[GGA-PBE] PbPtS in P213: average volume per atom = 21.0 Å³/atom
[HSE] tetragonal silver indium disulfide: E_f = -0.56 eV per atom
[GGA-PBE] MnO in I-4m2: calculated band gap = 0.00 eV; vs expt.: MnO (Fm-3m): band gap 3.9 eV
[PBE linear response, mean field] YCo5 in Cmmm, transition: Curie: mean-field TC from linear-response exchange parameters = 1479 K
[r2SCAN+rVV10] LaMgAuSb2 in P3m1: density ρ = 7.26 g/cm3, E_hull (compound itself excluded from the hull) = 81 meV/atom, cohesive energy (E_coh) = 3.90 eV per atom
[GGA-PBE] ScNbBO in Pmmn, No. 59: E_f = -1.81 eV per atom
[r2SCAN+rVV10] dicesium selenide in Fm-3m, No. 225: calculated Eg (direct) = 2.65 eV
[HSE] Ac4O5Te in I-4m2: calculated band gap = 1.89 eV